PbZrO3 (Amm2), -0.5% equibiaxial strain in (010) | PET-OMat-S (machine-learned potential) | V/N 15 Å³/atom [experimental value: unstrained PbZrO3 (Amm2): volume 14.36 Å³/atom (diffraction)]
MgZnHfSiO6 (R3) | DFT (PBE) | V/N 10 Å³/atom
Ge2SiC (Pmm2) | r2SCAN meta-GGA | V/N 16 Å³/atom
half-Heusler LiInGe | DFT (PBE) | V/N 22 Å³/atom
CeB3C3 (R3m), -1.5% biaxial strain in the (0001) plane | CHGNet 0.3.0 (machine-learned potential) (remark: doubtful: it relaxed to a cell whose proportions differ from the given one's by over 8%) | V/N 9 Å³/atom
2H beta-GaSe | DFT-LDA | V/N 24 Å³/atom [experimental value: volume 24.24 Å³/atom (diffraction)]
PbTiS3 (Amm2) | DFT (PBE) | V/N 24 Å³/atom
CuAu-type InGaP2, +1% equibiaxial strain in (001) | PET-OMat-S (machine-learned potential) | V/N 24 Å³/atom
β-quartz SiO2, -1% equibiaxial strain in (0001) | non-SCC DFTB (tight binding) | V/N 13 Å³/atom [experimental value: unstrained SiO2 (P6222): volume 13.23 Å³/atom (diffraction)]
Cd4BeSe2Te3 (Imm2) | PET-OMAD-S (machine-learned potential) | V/N 29 Å³/atom
CuBiH4 (Cmmm), at 8 GPa | DFT-LDA | V/N 10 Å³/atom
MoSeTe (P63mc) | CHGNet 0.3.0+D3(BJ) (machine-learned potential) | V/N 22 Å³/atom
bütschliite K2CaC2O6, +3% equibiaxial strain in (0001) | r2SCAN meta-GGA | V/N 14 Å³/atom [experimental value: unstrained K2CaC2O6 (R-3m): volume 13.83 Å³/atom (diffraction)]
LiInO2 (I41/amd), +2.4% biaxial strain in the (100) plane | PET-OMat-S (machine-learned potential) | V/N 12 Å³/atom
Pt2NiGe2 (Amm2), 7.5 GPa | PET-OMAD-S (machine-learned potential) | V/N 14 Å³/atom
InGaTe3 (R32) | DFT (PBE) | V/N 31 Å³/atom